Calculated properties

CuNb2O6 in P42/mnm | TASK | net magnetic moment μ 0.11 μ_B/atom
Fe3CoPtNi7 in Pmmm, under biaxial strain of +1% in the (001) plane | HSE06 | net magnetic moment μ 1.50 μ_B/atom
V2GaS4 in I41/amd, uniaxial strain ε = +2% along [110] | PBEsol | net magnetic moment μ 0.00 μ_B/atom
NpSbS in P4/nmm | r2SCAN | net magnetic moment μ 1.33 μ_B/atom
VSn3S3Se5 in Pm | rev-vdW-DF2 | net magnetic moment μ 0.05 μ_B/atom
C12H20CoN2O12 in C2/m, at 1 GPa | r2SCAN+rVV10 | net magnetic moment μ 0.06 μ_B/atom
Co2Pt4AuCu in P4mm, -1.5% biaxial strain in the (110) plane | HSE06 | net magnetic moment μ 0.69 μ_B/atom
Mg2Pt9Ir in P4/mmm | LDA (remark: doubtful) | net magnetic moment μ 0.00 μ_B/atom
CsRbRhCl4Br2 in I-4m2 | r2SCAN | net magnetic moment μ 0.11 μ_B/atom
Cr3FeCo4 in I4/mmm | LDA (VWN) (remark: doubtful) | net magnetic moment μ 0.11 μ_B/atom
Ti3MoRu3Co in P4mm | PBEsol | net magnetic moment μ 0.19 μ_B/atom
Ba3SrRh2O8 in P-3m1 | HSE06 | net magnetic moment μ 0.14 μ_B/atom
Co2Ni2GeSi in P4mm | HSE06 | net magnetic moment μ 0.56 μ_B/atom
CoCu3Al3 in R3m | r2SCAN | net magnetic moment μ 0.15 μ_B/atom
NpMn2 in Fd-3m | r2SCAN+SOC | net magnetic moment μ 1.11 μ_B/atom [experimental value: NpMn2 (Laves phase, Fd-3m): saturation moment per atom = 0.133 μB (polycrystal, 5 K, extrapolated to saturation)]
Mn3Ir4Ga in Pmmm | TASK | net magnetic moment μ 1.44 μ_B/atom
TiCr2NbO8 in C222, on the lattice of TiV2NbO8 | SOGGA | net magnetic moment μ 0.42 μ_B/atom
MnBO3 in R-3c, on the lattice of YbBO3 | HSE06 | net magnetic moment μ 0.80 μ_B/atom
H8Mn3P2O12 in P21/c | HSE06 (remark: not the ground state) | net magnetic moment μ 0.60 μ_B/atom
Sc3CoIn2 in P4/mmm, at 15 GPa | TASK | net magnetic moment μ 0.00 μ_B/atom
NpCu4Al8 in I4/mmm | LDA | net magnetic moment μ 0.33 μ_B/atom
Cr2Se3 in P-31c | r2SCAN | net magnetic moment μ 1.20 μ_B/atom
NpOs2 in Fd-3m | PBEsol | net magnetic moment μ 0.00 μ_B/atom [experimental value: saturation moment per atom = 0.13 μB (Laves)]
LiCoCl3 in Cmc21, moments aligned ferromagnetically | PBEsol+SOC | net magnetic moment μ 0.60 μ_B/atom
Co3Pt2PdNi2 in Pmmm | MS-B86bl | net magnetic moment μ 1.08 μ_B/atom
LiScPdNi in F-43m, constrained to the MgScPdNi lattice | r2SCAN | net magnetic moment μ 0.00 μ_B/atom
Fe3Ir4Si in I4/mmm | PBEsol | net magnetic moment μ 0.00 μ_B/atom
Ba2VO3 in C2/m, constrained to the Sr2VO3 lattice | PBEsol | net magnetic moment μ 0.00 μ_B/atom
Mg2MoInO6 in R3, under biaxial strain of +1% in the (0001) plane | CAM-B3LYP | net magnetic moment μ 0.10 μ_B/atom
Mg2CoAs2O8 in P-1 | r2SCAN | net magnetic moment μ 0.23 μ_B/atom
PrIrSi in P4/nmm | HISS | net magnetic moment μ 0.75 μ_B/atom
MnBiO3 in Pm-3m | SCAN+rVV10 | net magnetic moment μ 0.76 μ_B/atom [experimental value: MnBiO3 (monoclinic distorted perovskite, C2/c): saturation moment per atom = 0.784 μB (magnetization)]